Computed values

When GaAlB2P4 (Pm) is calculated with DFT-LDA, the calculated minimum direct energy gap is 0.610 eV.
We ran r2SCAN meta-GGA on ScHfTaO6 (P42nm) and found that its calculated minimum direct energy gap is 4.029 eV.
When K2Li2TiSe4 (C222) is calculated with HSE06 hybrid DFT, the calculated minimum direct energy gap is 2.804 eV and the direction-averaged hole mass m_h (harmonic mean) is 0.856 m_e.
When NaTlS5 (Cm) is calculated with DD-PBE0, the calculated minimum direct energy gap is 2.770 eV.
When CsCl-type strontium telluride (Pm-3m) is calculated with PBE0, the calculated minimum direct energy gap is 1.721 eV. Experimentally, SrTe (Fm-3m) has a smallest direct gap of 3.6 eV (optical spectroscopy).
We ran HSE06 hybrid DFT on Ag6AsPS8 (Pm) (-1.6% uniaxial strain along [100]) and found that its calculated minimum direct energy gap is 1.842 eV, its energy relative to the unstrained structure is 1.032 meV atom⁻¹ and its uniaxial stress (tension positive) is -0.903 GPa.
When FrInO2 (I-42d) is calculated with DFT (PBEsol), the calculated minimum direct energy gap is 1.700 eV.
When RbCdInBr6 (P312) is calculated with r2SCAN meta-GGA, the calculated minimum direct energy gap is 3.255 eV.
When Ge3S5Se (Cm) is calculated with DSH, the calculated minimum direct energy gap is 1.305 eV.
We ran r2SCAN meta-GGA on PbGaAlSe4 (P4/nbm) (cell parameters taken from PbGaAlS4) and found that its calculated minimum direct energy gap is 1.891 eV.
We ran B3LYP on carbon ditelluride (CTe2) (R-3c) and found that its calculated minimum direct energy gap is 2.223 eV.
We ran HSE06 hybrid DFT on chalcopyrite silver indium telluride (-1.6% (100) biaxial strain) and found that its calculated minimum direct energy gap is 0.989 eV, its energy relative to the unstrained structure is 2.392 meV atom⁻¹ and its mean in-plane stress σ_∥ (positive = tensile) is -0.706 GPa. Experiment gives unstrained AgInTe2 (I-42d) a smallest direct gap of 1.12 eV (300 K, absorption).
We ran OFR2 on YHOSe (P21/m) and found that its calculated minimum direct energy gap is 2.860 eV.
We ran r2SCAN-L on GeSi3 (P-6m2) and found that its calculated minimum direct energy gap is 0.960 eV.
When InAl2P3 (I-4m2) (2 GPa) is calculated with DFT-LDA, the calculated minimum direct energy gap is 1.625 eV.
We ran DD-r2SCANH on Cs5F4I (C2/m) and found that its calculated minimum direct energy gap is 6.301 eV.
We ran TASK on Ba2SrSO6 (Fm-3m) (3 GPa) and found that its calculated minimum direct energy gap is 5.392 eV.
When AuGaSe2 (R-3m) is calculated with HSE06 hybrid DFT, the calculated minimum direct energy gap is 1.169 eV.
We ran DFT (PBEsol) on Mg5ZnSe2Te4 (P3m1) and found that its calculated minimum direct energy gap is 1.435 eV.
We ran HSE06 hybrid DFT on Ga2Al3P5 (I-4m2) (at 3 GPa) and found that its calculated minimum direct energy gap is 2.236 eV.
When CdZn3W4O16 (P2) is calculated with PBE0-1/3+SOC, the calculated minimum direct energy gap is 5.989 eV.
When NaLa2TaO6 (P21/c) is calculated with HISS, the calculated minimum direct energy gap is 6.656 eV.
When CsKNaSb (P-3m1) is calculated with HSE06 hybrid DFT, the calculated minimum direct energy gap is 0.966 eV.
We ran HSE06 hybrid DFT on In4GaAlN6 (P3m1) and found that its calculated minimum direct energy gap is 1.318 eV.
When BeZn3Te3S (Cm) is calculated with HSE06 hybrid DFT, the calculated minimum direct energy gap is 2.489 eV.
When CdInPS (R3m) is calculated with PBE0, the calculated minimum direct energy gap is 2.095 eV.
When Mg2Si2GeO8 (C2) is calculated with sX-LDA, the calculated minimum direct energy gap is 6.435 eV.
When BeZn3TeS3 (R3m) is calculated with evGW0@r2SCAN, the calculated minimum direct energy gap is 2.833 eV.
We ran r2SCANh on BeHg3S2Se2 (Fmm2) (+1% (001) biaxial strain) and found that its calculated minimum direct energy gap is 1.081 eV, its energy relative to the unstrained structure is 0.910 meV atom⁻¹ and its mean in-plane stress σ_∥ (positive = tensile) is 0.606 GPa.
We ran HSE06 hybrid DFT on MgPbF6 (R-3) and found that its calculated minimum direct energy gap is 5.590 eV.
When cubic aluminum nitride (F-43m) ([001], [110] shear strain component = +2.4%) is calculated with DFT-LDA, the calculated minimum direct energy gap is 4.492 eV. Experimentally, AlN (F-43m) has a smallest direct gap of 5.93 eV (film, spectroscopic ellipsometry).
When Mo2SnS2Se4 (P3m1) is calculated with HSE06 hybrid DFT, the calculated minimum direct energy gap is 1.567 eV.